DFT results

Compound & Space group & Case & Method & Remark & Result & observed \\
\hline
Ta$_{2}$Se & P4/nmm & (001) in-plane biaxial strain of -1% & HSE06+D3(BJ) & - & V/N 17.0 Å3/atom & unstrained Ta2Se (P4/nmm): volume = 18.67 Å³/atom (diffraction) \\
ordered Mg$_{0.8}$Hg$_{0.2}$S & R$\bar{3}$m & - & HSE06 & - & absorption edge at α = 10 μm⁻¹ 3.577 eV; reflectance (589 nm) 19.56 %; index of refraction n for 589 nm light 2.586; extinction coefficient at 589 nm 0.000; index of refraction n for 193 nm light 3.267; extinction coefficient at 193 nm 1.499 & - \\
NaSrSnNbO$_{6}$ & F$\bar{4}$3m & - & PBEsol & - & V/N 12.8 Å3/atom & - \\
La$_{2}$FeRhGe$_{4}$ & Amm2 & (010) in-plane biaxial strain of -0.75% & PBEsol & doubtful: the average over energy may be far from the value at the Fermi level itself, and can even change the other way & D(E) averaged from about 0.2 eV below to about 0.2 eV above E$_{F}$ 0.482 states/eV per atom & - \\
FeCo$_{3}$Ni$_{2}$ & Amm2 & - & EAM (force field) & - & G$_{VRH}$ 62.01 GPa; Hill Young's modulus E$_{H}$ 165.7 GPa; Poisson's ratio from the Hill-averaged bulk and shear moduli 0.336; longitudinal sound velocity v$_{l}$ (polycrystalline) 5.365 km/s; shear sound speed (polycrystalline) 2.667 km/s; elastic-constant Debye temperature T$_{D}$ 399.3 K & - \\
Rb$_{2}$MgMnF$_{6}$ & P4/mmm & (001) in-plane biaxial strain of +1.5% & HSE06 & not the ground state & V/N 14.8 Å3/atom & - \\
MnPd$_{6}$In & I4mm & - & PBEsol+DMFT & - & largest persistent d-electron local moment in the paramagnet 4.138 μ_B; max. instantaneous d moment 4.215 μ_B & - \\
NbW$_{2}$CN$_{2}$ & Amm2 & - & LDA & - & calculated electronic band gap 0.00 eV & - \\
ZrPdGe & Pnma & - & LDA & doubtful: it includes the strain energy of another functional's geometry & E$_{form}$ -0.98 eV atom⁻¹ & - \\
MgAu$_{2}$SnS$_{4}$ & I$\bar{4}$2m & - & PBEsol0 & - & calculated electronic band gap 1.13 eV & - \\
YAl$_{2}$GaN$_{4}$ & Cmmm & - & HSE06 & - & E$_{form}$ -0.93 eV atom⁻¹ & - \\
As$_{2}$InSe$_{4}$Cl & C2/m & - & r2SCAN & - & V/N 25.5 Å3/atom & - \\
PtPd3Fe4 & I4/mmm & - & EAM (force field) & - & lowest optical-branch frequency at the BZ center (negative for an imaginary mode) 95.44 cm-1 & - \\
alpha-tantalum metal & - & - & r2SCAN & - & D(E) averaged from about 0.2 eV below to about 0.2 eV above E$_{F}$ 1.278 states/eV per atom; mean Fermi speed 6.135 10⁵ m/s; ΔE (vs. Cccm phase) -94.30 meV atom⁻¹ & - \\
BaCuAsF & P4/nmm & - & HSEsol & - & D(E) averaged from about 0.2 eV below to about 0.2 eV above E$_{F}$ 0.295 states/eV per atom & - \\
LuLi$_{6}$Se$_{8}$ & Fm$\bar{3}$m & - & PBEsol & without LO-TO splitting & top zone-centre optical mode 421 cm-1 & - \\